Simulation summary

orthorhombic Cd2SiO4 (Pbam) | LDA | volume per atom 10.4 Å3/atom
hexagonal TaGe2 (P6222) | r2SCAN | volume per atom 16.0 Å3/atom [observed: volume = 15.79 Å³/atom (diffraction)]
trigonal Si2SnGe (P31m) | PET-MAD-S 1.6 (machine-learned potential) | volume per atom 24.2 Å3/atom
orthorhombic Nb2O5 (Pmmn) | PBEsol | volume per atom 13.9 Å3/atom [observed: Nb2O5 (C2/c): volume = 11.91 Å³/atom (diffraction)]
orthorhombic VSn3O8 (Immm) | PBE | volume per atom 12.0 Å3/atom
monoclinic BiSbSeTe2 (P2/m) | PET-OMat-S+D3(BJ) (machine-learned potential) | volume per atom 30.7 Å3/atom
Nb2W2Mo (C2/m) | SevenNet-l3i5 (machine-learned potential) | volume per atom 16.9 Å3/atom
orthorhombic LiGaS2 | PBEsol | volume per atom 19.8 Å3/atom [observed: volume = 19.90 Å³/atom (diffraction)]
monoclinic Cs2SnPbCl3Br3 (Pm) | PET-MAD-S 1.6 (machine-learned potential) | volume per atom 37.1 Å3/atom
tetragonal CoCu (P4/mmm) | MEAM (force field) | volume per atom 11.6 Å3/atom
rock-salt MgO | r2SCAN | volume per atom 9.3 Å3/atom [observed: volume = 9.35 Å³/atom (300 K, diffraction)]
monoclinic AuSbO4 (C2/c) | PBE | volume per atom 17.4 Å3/atom
monoclinic PdPt3Ge2Si2 (Pm) | PET-MAD-S 1.6 (machine-learned potential) | volume per atom 15.7 Å3/atom
tetragonal Cd3S2Te (I-4m2) | Stillinger-Weber (force field) | volume per atom 27.6 Å3/atom
Si3Ge5 (P-43m) | PBEsol | volume per atom 21.6 Å3/atom
CuAl3 (Pm-3m) | PBE | volume per atom 15.1 Å3/atom